First-principles data

Within rev-vdW-DF2, ThSbTe2 (space group Amm2) is found to have a calculated band gap E$_{g}$ of 0.0 eV.
Within r2SCAN, NaPb2SbS4 (space group Fmm2) is found to have a volume of 26 Å3/atom.
the zirconium niobium phosphide ZrNbP (space group Pnma, No. 62) was studied in r2SCAN, where its total solar absorptance of a smooth, flat surface equals 44 %, its plasmonic figure of merit −ε′/ε″ at 633 nm equals 0.00, its reflectivity at 633 nm equals 55 %, its luminous transmittance in daylight (10 nm film) equals 20 %, its reflectance contrast between polarisations at 633 nm equals 3 points and its average interband ε$_{2}$ from 800 to 2500 nm equals 35.7.
Within r2SCAN, SrGaSnH (space group P3m1) is found to have a volume of 22 Å3/atom. As measured, SrGaSnH (P3m1) has a volume of 22.59 Å³/atom (diffraction).
Within DD-r2SCANH with spin-orbit coupling, 2H-PbI2 (space group P-3m1) is found to have a calculated band gap E$_{g}$ of 2.5 eV. Experimentally, it has a band gap of 2.4 eV.
Within r2SCAN, the uranium osmium antimonide U$_{3}$Os$_{3}$Sb$_{4}$ (space group I-42d, No. 122) is found to have a calculated band gap E$_{g}$ of 0.0 eV.
Within r2SCAN+rVV10, the strontium zinc hydride SrZnH (space group Pnma, No. 62) is found to have a spectral width of the hyperbolic region of 0.95 eV, a C* of 6, a CIE 1976 lightness (L*) of 68, a CIELAB a* of 6, a CIE b* of 1 and a plasma energy (minimum over polarisation directions) of 0.97 eV.
Within PBEsol, from the optical spectrum, intermetallic LiCaCd (space group Imm2, No. 44) (wavelength: 670, thickness: 10) is found to have a free-carrier plasma energy of 4.55 eV.
Within r2SCAN+rVV10, CdAg$_{2}$GeSe$_{4}$ (space group I-4, No. 82) is found to have a magnetic moment of 0.0 μB per atom.
Within r2SCAN, the sodium barium nitride Na$_{3}$Ba$_{2}$N (space group P-3m1, No. 164) is found to have a volume of 37 Å3/atom.
Ca$_{3}$GeS$_{4}$ (space group R3m, No. 160) was studied in r2SCAN, where its effective mass of electrons equals 0.27 m0.
Within r2SCAN+rVV10, KNbN2 (space group R-3m) is found to have a magnetic moment of 0.0 μB per atom.
CdSb$_{2}$O$_{4}$ (space group C2/m, No. 12) was studied in r2SCAN+rVV10, averaged at 300 K, where its direction-averaged hole mass equals 1.21 m0.
intermetallic TaPdPt$_{2}$ (space group Pmmn, No. 59) was studied in r2SCAN, where its volume equals 15 Å3/atom.
the titanium molybdenum phosphide TiMoP (space group P-62m, No. 189) was studied in r2SCAN, where its magnetic moment equals 0.0 μB per atom.
AuBe (space group P213) was studied in r2SCAN, where its total solar absorptance of a smooth, flat surface equals 34 %, its plasmonic figure of merit −ε′/ε″ at 633 nm equals 0.77, its reflectivity at 633 nm equals 69 %, its luminous transmittance in daylight (10 nm film) equals 30 %, its reflectance contrast between polarisations at 633 nm equals 0 points and its principal plasma energy ratio ħω_p,mid/ħω_p,max equals 1.
Within r2SCAN+rVV10, B2 NaCl (space group Pm-3m) is found to have a volume of 20 Å3/atom. When NaCl (Fm-3m) is measured, the volume is 22.43 Å³/atom (diffraction).
Within r2SCAN, intermetallic YZnGa (space group P6$_{3}$mc, No. 186) is found to have a density ρ of 6.21 g cm⁻³, a ΔE vs. competing phases of -44 meV/atom, an atomisation energy per atom of 3.49 eV per atom and a N(E$_{F}$) of 0.12 per eV per atom.
the thallium magnesium hafnium sulfide Tl$_{2}$MgHfS$_{4}$ (space group C2/c, No. 15) was studied in r2SCAN+rVV10, where its volume equals 23 Å3/atom.
Within r2SCAN+rVV10, LiHg2AlCl6 (space group P1, no. 1) is found to have an enthalpy of formation of -1.5 eV per atom.
Within PBE, intermetallic Y$_{2}$MgZn$_{2}$ (space group Cmmm, No. 65) is found to have a density ρ of 4.72 g cm⁻³, a ΔE vs. competing phases of 31 meV/atom, an atomisation energy per atom of 2.71 eV per atom and a N(E$_{F}$) of 1.05 per eV per atom.
Within r2SCAN, the calcium zinc oxide CaZn$_{2}$O$_{3}$ (space group R3m, No. 160) is found to have a maximum eigenvalue of the hole effective-mass tensor of 3.77 m0 and a VB1–VB2 splitting at the VBM of 0.00 eV.
Within r2SCAN+rVV10, from the optical spectrum, the lead hafnium nitride PbHf$_{2}$N$_{3}$ (space group R-3m, No. 166) is found to have a free-carrier plasma energy of 3.95 eV.
Lu$_{4}$N$_{2}$Se$_{3}$ (space group C2/m, No. 12) was studied in HSE06, where its calculated band gap E$_{g}$ equals 2.3 eV.